Computed values

We ran r2SCAN meta-GGA on an In substitutional on Si (InSi) in Bi₂Si₃O₉ (space group P6₃/m) (1 out of 6) and found that its unit-cell parameter c is 9.782 Å, its ⟨d⟩ from the doped site to its 4 NNs is 2.030 Å and its atomic volume change ΔΩ/Ω0 is 3.199 %.
When a Pb substitutional on Cu (PbCu) in copper(II) oxide (CuO) (space group P4₂/mmc) (Pb doping level: 5%) is calculated with r2SCAN meta-GGA, the unit-cell parameter c is 5.145 Å, the ⟨d⟩ from the doped site to its 4 NNs is 2.442 Å and the atomic volume change ΔΩ/Ω0 is 3.242 %.
We ran r2SCAN meta-GGA on a Te substitutional on As (TeAs) (site 1 of 5) in ordered In₀.₈₇₅Al₀.₁₂₅As₀.₆₂₅Sb₀.₃₇₅ (space group Pm) (1 out of 10) (remark: doubtful) and found that its unit-cell parameter c is 14.66 Å.
We ran r2SCAN meta-GGA on Hf2Co2Zn (space group Immm) (remark: doubtful) and found that its unit-cell parameter c is 7.314 Å.
When Sr substituting for Ba in BaNi3Ga2 (space group P-1) (1 in 4) is calculated with r2SCAN meta-GGA (remark: doubtful: the cells may differ in a second way, such as a distortion that only some of them made, so their differences needn't come from the stated change), the unit-cell parameter c is 8.078 Å.
We ran r2SCAN meta-GGA on a Ge substitutional on Li (GeLi) in ferroelectric lithium metatantalate (1 out of 8) (remark: doubtful) and found that its unit-cell parameter c is 13.78 Å.
We ran r2SCAN meta-GGA on a Lu substitutional on Ba (LuBa) in barium titanium oxide (BaTiO₃) (space group Amm2) (Lu doping level: 25%) (remark: doubtful) and found that its unit-cell parameter c is 5.681 Å and its atomic volume change ΔΩ/Ω0 is -3.497 %.
We ran r2SCAN meta-GGA on a Si substitutional on P (SiP) in cadmium germanium diphosphide chalcopyrite (Si doping level: 25%) and found that its unit-cell parameter c is 10.91 Å, its ⟨d⟩ from the doped site to its 4 NNs is 2.481 Å and its atomic volume change ΔΩ/Ω0 is 1.585 %.
We ran r2SCAN+D3(BJ) on zinc perrhenate (ZnRe₂O₈) (space group P-3m1) (remark: doubtful: the pseudopotential, basis or grid may have caused an error) and found that its unit-cell parameter c is 6.056 Å, its density is 5.452 g/cm^3 and its average layer spacing d_avg is 6.056 Å. Measurements on it find c = 6.159 Å (single crystal, 295 K, single-crystal X-ray diffraction). Measurements on ZnRe2O8 (phase not stated) find a density of 5.46 g/cm³.
We ran r2SCAN meta-GGA on Cd substituting for Ga in Ga2SnTe (space group I-42d) (25% Cd) and found that its unit-cell parameter c is 12.51 Å, its ⟨d⟩ from the doped site to its 4 NNs is 2.818 Å and its atomic volume change ΔΩ/Ω0 is 3.412 %.
We ran DFT (PBEsol) on a Ca substitutional on Sn (CaSn) in Sn₂TiO₄ (space group P4₂/mbc) (1 out of 8) and found that its unit-cell parameter c is 5.952 Å, its ⟨d⟩ from the doped site to its 3 NNs is 2.220 Å and its atomic volume change ΔΩ/Ω0 is -1.797 %.
We ran r2SCAN meta-GGA on Zn substituting for Ga (next to 5 Ga) in BaCoGa6 (space group P4/mmm) (16.7% Zn) (remark: doubtful) and found that its unit-cell parameter c is 8.229 Å.
When Tl2HgSe2 (space group Pbam) is calculated with r2SCAN meta-GGA (remark: doubtful: two programs disagree under PBEsol), the unit-cell parameter c is 4.240 Å.
We ran r2SCAN meta-GGA on a vanadium substitutional on Hf in HfTaB₄ (space group P6/mmm) (1 out of 4) (remark: doubtful) and found that its unit-cell parameter c is 6.747 Å and its atomic volume change ΔΩ/Ω0 is -1.865 %.
When a Mg substitutional on Hg (MgHg) in mercuric telluride (HgTe) (space group P3₂21) (Mg doping level: 16.7%) is calculated with HSE06 hybrid DFT (remark: doubtful), the unit-cell parameter c is 10.47 Å.
We ran r2SCAN meta-GGA on an Au substitutional on Pt (AuPt) (site 2 of 2) in RhPt₄Pd₇ (space group P-3m1) (Au doping level: 8.33%) (remark: doubtful: differences from other cells or methods may come from unequal k-meshes, smearings or other settings) and found that its unit-cell parameter c is 27.19 Å.